When cadmium pyrovanadate [C2/m] (-3.6% biaxial strain in the (001) plane, other dimensions held) is calculated with hybrid DFT (HSE06), the calculated lowest direct band-gap energy E_dir is 3.996 eV.
We ran PBE+D3 on GaInSeTe [P-6m2] and found that its calculated lowest direct band-gap energy E_dir is 0.168 eV.
We ran DFT-PBE on TiSiC2 [P63mc] (at 5 GPa) and found that its calculated lowest direct band-gap energy E_dir is 0.986 eV.
When CdZn5Se3Te3 [P3m1] is calculated with DFT-PBEsol (remark: doubtful: the gap is so narrow that the bands may be crossed or inverted), the calculated lowest direct band-gap energy E_dir is 0.035 eV.
We ran DFT-PBE on Al2LaLuO6 [Pmma] (-3.6% biaxial strain in the (010) plane, other dimensions held) and found that its calculated lowest direct band-gap energy E_dir is 4.326 eV.
When Al2AsInP2 [Cm] is calculated with r2SCAN+D4, the calculated lowest direct band-gap energy E_dir is 2.008 eV.
We ran DFT-PBE on ScPb2NbO6 [Pmm2] (-2% biaxial strain in the (010) plane) and found that its calculated lowest direct band-gap energy E_dir is 2.322 eV. When unstrained ScPb2NbO6 (alloy, Pm-3m) is measured, the band gap is 3.2 eV (optical absorption edge).
When La3AgGeS7 [P63] (+2% biaxial strain in the (0001) plane) is calculated with HSE06@PBE, the calculated lowest direct band-gap energy E_dir is 3.540 eV. As measured, unstrained La3AgGeS7 (hexagonal, P63) has a band gap of 2.5 eV.
When ordered Ge0.125Si0.875 [P-43m] is calculated with r2SCAN+rVV10, the calculated lowest direct band-gap energy E_dir is 0.569 eV.
We ran PBE0 on Sc2InAlN4 [P3m1] and found that its calculated lowest direct band-gap energy E_dir is 3.525 eV.
When wurtzite magnesium telluride [P6_3mc] is calculated with PBE+D3(BJ), the calculated lowest direct band-gap energy E_dir is 2.571 eV. Experiment gives it a band gap of 3.49 eV (β, wurtzite, direct).
We ran hybrid DFT (HSE06) on CuO8S2Sb [Pm] (remark: doubtful: the step to a band edge, which was taken from another method's bands, may not hold here) and found that its calculated lowest direct band-gap energy E_dir is 1.711 eV.
We ran hybrid DFT (HSE06) on hafnium silicate [C2] (at 3 GPa) and found that its calculated lowest direct band-gap energy E_dir is 7.052 eV.
We ran DFT (r2SCAN) on InGaAl2P4 [R3m] (-0.75% biaxial strain in the (10-10) plane) and found that its calculated lowest direct band-gap energy E_dir is 1.649 eV.
When h-boron nitride [P6_3/mmc] (-2.4% uniaxial strain along [11-20]) is calculated with rev-vdW-DF2, the calculated lowest direct band-gap energy E_dir is 3.574 eV. Experimentally, BN (hexagonal (h-BN), P63/mmc) has a smallest direct gap of 6.4 eV (film, 300 K, photocurrent spectroscopy).
We ran DFT-PBEsol on scandium aluminate [R32] (+0.5% uniaxial strain along [0001]) and found that its calculated lowest direct band-gap energy E_dir is 4.531 eV.